{"formula": "Sc3Co4Pd2In3", "sg": "P-3m1", "case": "(0001) surface", "xc": "r2SCAN meta-GGA", "surface energy γ [J/m^2]": 1.76}
{"formula": "Sn2RuSe6", "sg": "C2/m", "case": "no spin", "xc": "r2SCAN+rVV10", "mass density [g/cm^3]": 6.23, "cohesive energy [eV/atom]": 3.66, "density of states at the Fermi level [per eV per atom]": 0.638}
{"formula": "GeTcO4", "sg": "Cmmm", "xc": "HSE06 hybrid DFT", "calculated smallest direct gap [eV]": 2.67}
{"formula": "Sn2InTe", "sg": "P-3m1, #164", "xc": "r2SCAN meta-GGA", "mass density [g/cm^3]": 5.42, "ΔE vs. competing phases [meV/atom]": 17, "cohesive energy [eV/atom]": 3.02, "density of states at the Fermi level [per eV per atom]": 0.00}
{"formula": "IrW", "sg": "Pnma, #62", "xc": "r2SCAN meta-GGA", "mean atomic volume [Å^3/atom]": 14.9, "measured": "IrW (Pmma): volume 14.78 Å³/atom (diffraction)"}
{"formula": "Ba3ScRhBi4", "sg": "Amm2", "case": "no spin", "xc": "r2SCAN meta-GGA", "mass density [g/cm^3]": 7.53, "cohesive energy [eV/atom]": 3.65, "density of states at the Fermi level [per eV per atom]": 0.401}
{"formula": "Ru2NaKO6", "sg": "P4/mmm, #123", "case": "(201) slab", "xc": "r2SCAN meta-GGA", "surface energy γ [J/m^2]": 0.82}
{"formula": "Mn2C", "sg": "Pnnm, #58", "case": "(210) slab", "xc": "r2SCAN meta-GGA", "surface energy γ [J/m^2]": 2.08}
{"formula": "Nb8Si", "sg": "P4bm, #100", "xc": "r2SCAN meta-GGA", "ΔEf [eV/atom]": -0.14}
{"formula": "silicon monoselenide", "sg": "Pnma, #62", "xc": "optB86b-vdW", "net magnetic moment μ [μB/atom]": 0.00}
{"formula": "ordered ReBr0.5Cl3.5", "sg": "P21/c, #14", "xc": "r2SCAN+rVV10", "mean atomic volume [Å^3/atom]": 25.0}
{"formula": "MnFe3O2(PO4)2", "sg": "P-1", "xc": "r2SCAN+U", "maximum atomic magnetic moment μ_max [μB]": 4.22, "magnetization [T]": 0.06, "FM stabilisation energy against the most favourable competing order [meV per magnetic atom]": -75.2}
{"formula": "LaNi3Sb2O12", "sg": "P-3", "xc": "r2SCAN meta-GGA", "ΔEf [eV/atom]": -1.55}
{"formula": "tetragonal lithium metaborate", "case": "(110) slab", "xc": "r2SCAN meta-GGA", "surface energy γ [J/m^2]": 0.89}
{"formula": "B3 silver monobromide", "xc": "r2SCAN meta-GGA", "mean atomic volume [Å^3/atom]": 30.5, "measured": "AgBr (Fm-3m): volume 24.04 Å³/atom (diffraction)"}
{"formula": "MnGeS3", "sg": "C222, #21", "xc": "r2SCAN+rVV10", "mass density [g/cm^3]": 3.38, "ΔE vs. competing phases [meV/atom]": 33, "cohesive energy [eV/atom]": 4.01}